DFT results

| formula | space group | system | method | remark | result | experimental value |
|---|---|---|---|---|---|---|
| zinc-blende SiGe | F-43m | - | HSE06 | - | calculated largest E_g near the Fermi energy 1.114 eV; calculated energy of the lowest unoccupied state relative to the highest occupied state 1.114 eV | Si0.5Ge0.5 (alloy, amorphous): optical gap 1.43 eV (film, hydrogenated a-Si,Ge:H, about 50 at.% Ge, magnetron sputtered, Tauc plot) |
| Y3ScIn2N6 | Pmmm | - | HSE06 | - | calculated largest E_g near the Fermi energy 1.366 eV; calculated energy of the lowest unoccupied state relative to the highest occupied state 1.366 eV | - |
| tetragonal WO3 | P4/ncc | - | PBE0 | - | calculated largest E_g near the Fermi energy 2.831 eV; calculated energy of the lowest unoccupied state relative to the highest occupied state 2.831 eV | WO3 (P21/c): band gap 2.7 eV (indirect) |
| ordered Hf₀.₂₅Zr₀.₇₅O₂ | I-42m, No. 121 | Zrᵢ⁰, simulation box of 24 atoms | PW91 | - | calculated largest E_g near the Fermi energy 1.631 eV; calculated energy of the lowest unoccupied state relative to the highest occupied state 0.689 eV | - |
| I2 Li4 Pb1 Se2 | P4/mmm, No. 123 | - | PBE | - | calculated largest E_g near the Fermi energy 0.847 eV; calculated energy of the lowest unoccupied state relative to the highest occupied state 0.847 eV | - |
| Al1 In2 O6 Sc1 | P-6m2, No. 187 | Vac_Sc⁰, simulation box of 40 atoms | PBE | - | calculated largest E_g near the Fermi energy 1.705 eV; calculated energy of the lowest unoccupied state relative to the highest occupied state 0.000 eV | - |
| ordered WSe₁.₅Te₀.₅ | P-1, No. 2 | Vac_Se⁰ (site 3 of 3), simulation box of 24 atoms | LDA | - | calculated largest E_g near the Fermi energy 0.506 eV; calculated energy of the lowest unoccupied state relative to the highest occupied state 0.506 eV | - |
| stishovite (SiO₂) | P4₂/mnm, No. 136 | Al_Si, 1-in-8 replacement | PBE | - | calculated largest E_g near the Fermi energy 5.085 eV; calculated energy of the lowest unoccupied state relative to the highest occupied state 0.000 eV | undoped SiO2 (P42/mnm): optical gap 8.75 eV (single crystal, 290 K, optical absorption threshold) |
| YAl2N3 | Cmc21 | neutral Li interstitial, 36-atom cell | PBEsol | - | calculated largest E_g near the Fermi energy 2.073 eV; calculated energy of the lowest unoccupied state relative to the highest occupied state 0.000 eV | - |
| Ba1 O6 Sr1 Ti2 | I4mm, No. 107 | - | PBEsol | - | calculated largest E_g near the Fermi energy 1.794 eV; calculated energy of the lowest unoccupied state relative to the highest occupied state 1.794 eV | Ba0.5Sr0.5TiO3 (alloy, Pm-3m): optical gap 3.05 eV (film, spin-coated at 5500 rpm on Si(100), annealed 850 C, reflectance Tauc plot) |
| Br1 Cl1 Li1 Na1 | R3m, No. 160 | S_Br, -1.5% (0001) epitaxial strain, dopant fraction 1/7 | HSE06 | - | calculated largest E_g near the Fermi energy 4.532 eV; calculated energy of the lowest unoccupied state relative to the highest occupied state 0.000 eV; net spin magnetization integrated over the cell 1 μ_B; highest spin magnetic moment among all atomic sites 0.567 μ_B | - |
| ordered Hf₀.₅Zr₀.₅Se₂ | - | sheet | PBEsol | - | calculated largest E_g near the Fermi energy 0.323 eV; calculated energy of the lowest unoccupied state relative to the highest occupied state 0.323 eV | - |
| W3MoSe8 | Imm2 | neutral Se vacancy (site 2 of 4), 24-atom cell | rVV10 | - | calculated largest E_g near the Fermi energy 0.567 eV; calculated energy of the lowest unoccupied state relative to the highest occupied state 0.567 eV | - |
| C2 Cd1 O6 Zn1 | R-3, No. 148 | Zn_Cd⁰, simulation box of 40 atoms | PBE0@PBE | - | calculated largest E_g near the Fermi energy 5.729 eV; calculated energy of the lowest unoccupied state relative to the highest occupied state 5.729 eV | - |
| Ge3Si3N8 | R3 | Al substituting for Si, 1 in 6 | SCAN | - | calculated largest E_g near the Fermi energy 3.356 eV; calculated energy of the lowest unoccupied state relative to the highest occupied state 0.000 eV | - |
| 24R-SiC | - | N_C (site 5 of 8), doped with 12.5% nitrogen | PBE+D3(BJ) | doubtful | calculated largest E_g near the Fermi energy 1.070 eV | undoped SiC (24R, R3m): band gap 2.73 eV (8 K, exciton energy gap) |
| Cd1 O3 Zn2 | P3m1, No. 156 | Sn_Cd, 1-in-4 replacement | HSE06+D3(BJ) | - | calculated largest E_g near the Fermi energy 1.166 eV; calculated energy of the lowest unoccupied state relative to the highest occupied state 1.166 eV | - |
| Te1 Zn1 | P6₃mc, No. 186 | - | HSE06@PBE | - | calculated largest E_g near the Fermi energy 2.218 eV; calculated energy of the lowest unoccupied state relative to the highest occupied state 2.218 eV | Te1 Zn1 (F-43m): band gap 2.3 eV (300 K) |
| Al2 As4 Ga3 Sb1 | Cm, No. 8 | - | HSE06 | - | calculated largest E_g near the Fermi energy 0.447 eV; calculated energy of the lowest unoccupied state relative to the highest occupied state 0.447 eV | - |
| ordered Al₀.₅Ga₀.₅Te | - | Pb_Ga in a sheet, doped with 12.5% lead | PBEsol | - | calculated largest E_g near the Fermi energy 0.694 eV; calculated energy of the lowest unoccupied state relative to the highest occupied state 0.000 eV | - |
| Mg2Si | Fm-3m | Ag substituting for Mg, 1 in 32 | r2SCAN+rVV10 | - | calculated largest E_g near the Fermi energy 0.438 eV; calculated energy of the lowest unoccupied state relative to the highest occupied state 0.000 eV | undoped Mg2Si (Fm-3m): band gap 0.71 eV (polycrystal) |
| HgZnSSe | P3m1 | - | HSE06 | - | calculated largest E_g near the Fermi energy 0.914 eV; calculated energy of the lowest unoccupied state relative to the highest occupied state 0.914 eV | - |
| ordered Mg₀.₅Cd₀.₅Te | R3m, No. 160 | Cd_Te⁰ (next to 1 Cd and 3 Mg), 28-atom supercell under -2% (0001) biaxial strain ({111} of the parent cubic lattice) | r2SCAN | - | calculated largest E_g near the Fermi energy 0.902 eV; calculated energy of the lowest unoccupied state relative to the highest occupied state 0.711 eV | - |
| Hf1 O8 Ti2 Zr1 | I-4m2, No. 119 | Vac_Ti⁰ (site 2 of 2), simulation box of 36 atoms | PW91 | - | calculated largest E_g near the Fermi energy 2.050 eV; calculated energy of the lowest unoccupied state relative to the highest occupied state 0.218 eV | - |